Computed values

formula; symmetry; theory; cell volume per atom [Å3/atom]; observed
hexagonal Mo2CH; P63/mmc, #194; r²SCAN; 10.1; -
3R β-CuSCN; R3m; r2SCAN+rVV10; 16.6; CuSCN (Pbca): volume 16.53 Å³/atom (diffraction)
hexagonal ZrCl3; P63/mcm, #193; HSE06+D3; 25.5; ZrCl3 (C2/m): volume 40.84 Å³/atom (diffraction)
zinc-blende NaCl; -; r2SCAN+rVV10; 28.9; NaCl (Fm-3m): volume 22.43 Å³/atom (298 K, diffraction)
monoclinic KSbP2Se6; P21, #4; r2SCAN+rVV10; 27.0; volume 27.52 Å³/atom (diffraction)
2H-WSeS; -; r2SCAN+D4; 19.4; -
monoclinic Rb2Zn3Te2Se2; C2, #5; HSE; 30.3; -
monoclinic Li2BAsO4; Pc, #7; GGA-PBEsol; 14.6; -
orthorhombic K2TeS2; Cmc21, #36; r²SCAN; 29.5; -
hexagonal MoH; P63/mmc, #194; r²SCAN; 8.7; -
orthorhombic WPdAu; Pnma, #62; r²SCAN; 15.6; -
tetragonal BiThTe; I4/mmm, #139; r2SCAN+rVV10; 31.0; -
orthorhombic Ho2CuSb4; Amm2, #38; r2SCAN+rVV10; 26.6; -
LaBC5; Amm2; r²SCAN; 11.0; -
tetragonal PbTiO3; -; HSE; 13.6; volume 12.67 Å³/atom (158 K, diffraction)
tetragonal RbCrSe; P4/nmm, #129; r2SCAN+rVV10; 26.0; -
trigonal Ba4Mg21Te5; P321, #150; r2SCAN+rVV10; 28.9; -
RbMgSF; P3m1; r²SCAN; 23.5; -
trigonal K2PbF6; P-31c, #163; GGA-PBEsol; 19.7; -
orthorhombic YNbP; Pnma, #62; r²SCAN; 19.2; -
orthorhombic CsCd2; Pmmn, #59; LDA; 35.0; -
zircon-type LuPO4; I41/amd; HSE; 11.6; volume 11.40 Å³/atom (diffraction)
orthorhombic K2Te3; Immm, #71; r2SCAN+rVV10; 36.0; K2Te3 (Pnma): volume 37.70 Å³/atom (diffraction)
NaSrMoN3; Cc; BEEF-vdW; 17.7; -
cubic Li2MgPt; Fm-3m, #225; GGA-PBE; 14.8; -
orthorhombic Li4CaN3H3; Imm2, #44; r²SCAN; 9.5; -
NiPdGe; P-62m; r²SCAN; 13.4; -
Y2Th2FeC3; Immm; r²SCAN; 19.5; -
orthorhombic Cu3Ga3Te2I8; C222, #21; HSE06+D3; 31.8; -
tetragonal ScNi2B2C; I4/mmm, #139; r²SCAN; 10.0; -
TlRhTe2; P-3m1; r2SCAN+rVV10; 26.9; -
cubic TlHgTaF6; F-43m, #216; r²SCAN; 24.1; -